1. CaHN (I4mm): r2SCAN calculated smallest direct gap 2.758 eV
2. Hf2S2Se4Zr (C2/m, No. 12), -3% biaxial strain parallel to (001): optB88-vdW calculated smallest direct gap 0.469 eV
3. AgAlMg2Te4 (I-42m, No. 121), at 1.5 GPa: r2SCAN calculated smallest direct gap 2.437 eV
4. CdZn3S2Se2 (R3m), on the lattice of MgZn3S2Se2: GW (G0W0 from HSE06) calculated smallest direct gap 2.313 eV
5. ordered MgSe0.5Te0.5 (R-3m, No. 166), +1% axial strain in the [1-100] direction: LDA calculated smallest direct gap 1.218 eV
6. hydrogen bromide phase III, at 0.5 GPa: GW (G0W0 from PBE) calculated smallest direct gap 7.274 eV
7. orthorhombic tridymite (silica) (C222_1, No. 20): PBEsol calculated smallest direct gap 5.616 eV [lab value: SiO2 (P42/mnm): optical gap = 8.75 eV (single crystal, 290 K, optical absorption threshold)]
8. Bi3AsSe6 (R3m), +2% biaxial strain in the (0001) plane: HSE06+D3(BJ) calculated smallest direct gap 0.430 eV
9. CdInPSe (R3m, No. 160), -4.5% axial strain in the [0001] direction: SCAN0 calculated smallest direct gap 1.932 eV
10. AlAsGa2P2 (Imm2, No. 44), +1% biaxial strain parallel to (010): HSE12 calculated smallest direct gap 2.777 eV
11. alpha-tin monosulfide (Pnma, No. 62), +1% biaxial strain parallel to (100): HSE06 (remark: doubtful: the result may owe much to the strain of another method's geometry) calculated smallest direct gap 1.736 eV [lab value: unstrained SnS (alpha-SnS, orthorhombic Pnma): smallest direct gap = 1.3 eV (single crystal, 300 K, spectroscopic ellipsometry)]
12. LaAuZnSb2 (P3m1): HSE06 calculated smallest direct gap 0.199 eV
13. lead hafnate (R3m, No. 160), -1.5% biaxial strain parallel to (0001): N12-SX calculated smallest direct gap 4.324 eV [lab value: unstrained PbHfO3 (perovskite, Pbam): band gap = 3.4 eV (optical measurement)]
14. CLiSc (F-43m, No. 216): PBE0 calculated smallest direct gap 2.368 eV
15. InGa3P4 (Pmm2): mBJ calculated smallest direct gap 2.303 eV
16. wolframite indium tantalate: PBEsol calculated smallest direct gap 3.852 eV